Simulation summary

Q: What does DFT-HSE06 give for CrGaNiO4 [Imma]?
A: The calculated Eg is 3.93 eV.

Q: What does DFT-HSE06 give for Cs2CaPuO6 [Fm-3m]?
A: The calculated Eg is 2.35 eV.

Q: What does DFT-HSE06 give for Cu2GaO7Sr2Tb [Ima2] (remark: 4f levels left out)?
A: The calculated Eg is 2.77 eV.

Q: What does DFT-HSE06 give for MnNa3S8V3 [R-3m]?
A: The calculated Eg is 0.82 eV.

Task: estimate the DFT-HSE06 result for Ag2S8U3 [C2/m].
Answer: calculated Eg 0.34 eV

Task: estimate the r²SCAN+U+rVV10 result for Cs4FeO3 [P-1].
Answer: calculated Eg 2.03 eV

Task: estimate the DFT-r2SCAN result for Y8IrGa2 [C2/m].
Answer: calculated Eg 0.00 eV

Q: What does r²SCAN+rVV10 give for C15H14N4O [P-1]?
A: The calculated Eg is 3.59 eV.

Q: What does DFT-HSE06 give for Br7In3Se [P3m1]?
A: The calculated Eg is 3.09 eV.

Experimentally, FeSbTa (F-43m) has a band gap of 0.53 eV (room-temperature FTIR reflectance).
Task: estimate the DFT-HSE06 result for half-Heusler FeSbTa.
Answer: calculated Eg 1.59 eV

Q: What does DFT-HSE06 give for AgF8Li2Ru [Cmmm]?
A: The calculated Eg is 1.35 eV.

Q: What does DFT-HSE06 give for KInI2 [P4/mmm]?
A: The calculated Eg is 1.91 eV.